Mg$_4$Sn$_3$GeAs$_8$ (#1), ε_[001] = -1%, uniaxial | PET-OMat-S (machine-learned potential) | volume per atom: 27.8 Å³/atom
hexaiodobenzene (periodobenzene), ε$_{biax}$ = -2.25% in the (001) plane | MACE-MPA-0+D3(BJ) (machine-learned potential) | volume per atom: 24.1 Å³/atom; vs experimental value: unstrained C6I6 (P21/c): volume = 25.07 Å³/atom (100 K, diffraction)
Ca8Cu (Fm-3m) | r2SCAN meta-GGA | volume per atom: 39.7 Å³/atom
C$_4$H$_8$I$_4$Sn (#114), under 4.5 GPa pressure | r²SCAN+D3(BJ) | volume per atom: 15.2 Å³/atom; vs experimental value: C4H8I4Sn (P-421c) at ambient pressure: volume = 19.25 Å³/atom (298 K, diffraction)